Compound	Space group	Theory	Result	lab value
tetragonal MnBaGe	P4/nmm	PBE	volume 29.7 Å³ per atom	volume = 26.73 Å³/atom (diffraction)
orthorhombic NbO2I	Ama2	r2SCAN+rVV10	density 5.41 g/cm³; energy above competing phases -20 meV/atom; cohesive energy 5.71 eV/atom	-
monoclinic CaSrRbCl5	P21/c	r2SCAN+rVV10	formation energy -2.74 eV per atom	-
tetragonal AlInMgTe4	I-4	r2SCAN	volume 34.3 Å³ per atom	-
tetragonal Fe2CoSe4	I-4	r2SCAN	volume 23.3 Å³ per atom	-
La2S3	Pnma	r2SCAN+rVV10	density 4.98 g/cm³; cohesive energy 6.08 eV/atom	density = 4.9 g/cm³ (α, pycnometry); La2S3 (phase not stated): cohesive energy = 6.04 eV per atom (heats of formation)
orthorhombic NbAlO4	Cmcm	r2SCAN+rVV10	formation energy -2.99 eV per atom	-
orthorhombic Fe2ThB2	Fddd	r2SCAN	volume 12.7 Å³ per atom	-
trigonal AsSeI	P3m1	DD-RSH-CAM with spin-orbit coupling	theoretical excess of the least direct gap over the band gap by DD-RSH-CAM 0.14 eV	-
tetragonal Be2SeI2	I-4m2	vdW-DF-cx	magnetic moment 0.00 μB per atom	-
Ta3ReTe2	P4mm	r2SCAN+rVV10	density 13.13 g/cm³; energy above competing phases 244 meV/atom; cohesive energy 6.52 eV/atom; states at Fermi level 0.51 per eV per atom	-
rhombohedral LaLi4Br5	R3m	HSEsol	theoretical band gap 0.00 eV	-
triclinic TiCCl4F4	P-1	r2SCAN+rVV10	density 2.48 g/cm³; cohesive energy 4.08 eV/atom	-
AlOF	Pnma	r2SCAN	magnetic moment 0.00 μB per atom	-
rhombohedral GdLaI6	R3	r2SCAN+rVV10	density 4.87 g/cm³; energy above competing phases 38 meV/atom; cohesive energy 3.80 eV/atom	-
rhombohedral Mn3MgLi2O8	R-3m	r2SCAN	volume 9.8 Å³ per atom	-